DFT results

We ran DFT-PBEsol on R-Nb2O5 (-1% uniaxial strain parallel to [100]) and found that its volume per atom is 13.9 A^3/atom. As measured, unstrained Nb2O5 (C2/m) has a volume of 14.64 Å³/atom (diffraction).